Computed values

Task: estimate the r2SCAN+D4 result for Th3P4-type La₃Se₄.
Answer: energy of formation -2.3 eV per atom
In the lab, La3Se4 (I-43d) shows a formation enthalpy of -1340 kJ/mol (298 K).

Q: What does revTPSS give for chalcopyrite cadmium silicon phosphide?
A: The volume is 21 Å³ per atom.

Q: What does BEEF-vdW give for orthorhombic dicobalt silicide?
A: The energy of formation is -0.4 eV per atom.
In experiments on Co2Si (Pnma), the formation enthalpy is -115 kJ/mol, or -0.399 eV/atom (298 K).

Q: What does RPBE give for rock-salt SrS [Fm-3m]?
A: The energy of formation is -2.1 eV per atom.
Measurements on it find a formation enthalpy of -469 kJ/mol, or -2.43 eV/atom (293 K).

Q: What does vdW-DF3-opt2 give for cubic silicon pyrophosphate [No. 205]?
A: The volume is 11 Å³ per atom.
Measurements on SiP2O7 (P21/c) find a volume of 10.88 Å³/atom (diffraction).

Q: What does r²SCAN give for In₂BP₃O₁₂ [No. 176]?
A: The volume is 13 Å³ per atom.
Measurements on it find a volume of 12.42 Å³/atom (293 K, diffraction).

Q: What does r2SCAN+D4 give for trippkeite (copper(II) metaarsenite)?
A: The lattice constant a is 8.581 Å and the lattice constant c is 5.530 Å.
Measurements on CuAs2O4 (P42/mbc) find a = 8.57 Å (trippkeite, X-ray powder diffraction).

Task: estimate the r2SCANh result for Nb₅Ge₃ [No. 140].
Answer: energy of formation -0.6 eV per atom

Task: estimate the MS2 result for RbOs₂O₆ β-pyrochlore.
Answer: net moment 0.0 μB per atom

Task: estimate the HSEsol result for Ba₂TbNbO₆ [No. 87] (remark: 4f levels left out).
Answer: theoretical band gap 4.7 eV

Task: estimate the HSE06 result for antifluorite sodium oxide.
Answer: volume 14 Å³ per atom
Measurements on Na2O (Fm-3m) find a volume of 14.25 Å³/atom (diffraction).

Task: estimate the HSEsol result for La2O2(SO4) [C2/c].
Answer: Debye temperature 395 K
As measured, it has a Debye temperature of 360 K (powder, calorimetric, common value for Y, La, Eu compounds, ±50 K).